[r²SCAN+rVV10] Ag4CuI5 in I-4: B_0 = 35 GPa
[r²SCAN] Ta2VCo20B6 in Fm-3m: B_0 = 221 GPa
[r²SCAN+U] PbHfV2O8 in P-1: B_0 = 111 GPa
[r²SCAN+U] CuZnVO4 in R3: B_0 = 107 GPa
[r²SCAN] BeAlAsTe in P3m1: B_0 = 66 GPa
[r²SCAN+rVV10] SnSe2 (stannic selenide) in R-3m: B_0 = 31 GPa
[r²SCAN] YCo3O6 in C2/m: B_0 = 171 GPa
[r²SCAN+rVV10] Sc2S3 (discandium trisulfide) in Fddd: B_0 = 64 GPa
[r²SCAN+rVV10] TiSnCl6 in R-3: B_0 = 27 GPa
[r²SCAN+U] Ni3Pt3Rh4Ir2O18 in P3: B_0 = 234 GPa
[r²SCAN] Lu3MgCu4Sn4 in P-43m: B_0 = 84 GPa
[r²SCAN+rVV10] Na2AgSb2 in C2/m: B_0 = 35 GPa
[r²SCAN+rVV10] Zr(SeO3)2 (zirconium selenite) in P2_1/c: B_0 = 48 GPa
[r²SCAN] beta1-PdZn: B_0 = 162 GPa
[r²SCAN+rVV10] CdI2-type titanium(IV) telluride: B_0 = 31 GPa [experiment: bulk modulus 28.6 GPa (1T, CdI2-type trigonal, powder, high-pressure synchrotron XRD)]
[r²SCAN+rVV10] KAcS2 in I4_1/amd: B_0 = 44 GPa
[r²SCAN] Hf5BN4 in I4/m: B_0 = 255 GPa
[r²SCAN] Hf3GeO8 in P-43m: B_0 = 248 GPa
[r²SCAN] LiGaTi2O6 in P-31m: B_0 = 192 GPa
[GGA-PBEsol] Zr3RuC in P4/mmm: B_0 = 180 GPa
[r²SCAN+U] KCuO2 in P4/mbm: B_0 = 59 GPa
[r²SCAN+rVV10] In3GeTe4 in R-3m: B_0 = 49 GPa
[r²SCAN] NaP3 in C2221: B_0 = 22 GPa
[r²SCAN] NbV2O3 in P4/mmm: B_0 = 226 GPa
[r²SCAN+U] Cs3MnO3 in P2_1/c: B_0 = 31 GPa
[r²SCAN] Hf2ON2 in P1: B_0 = 226 GPa
[r²SCAN+U] Pb2LaMo3O12 in P-1: B_0 = 75 GPa
[r²SCAN] V4Mo3 in R-3: B_0 = 227 GPa
[r²SCAN+U] Ni2VO4F in C2/c: B_0 = 103 GPa
[r²SCAN] Ba2BiCdO6 in Fm-3m: B_0 = 111 GPa
[r²SCAN] NaSrVSiO6 in F-43m: B_0 = 215 GPa
[r²SCAN] La2CoIrB2 in P2_1: B_0 = 110 GPa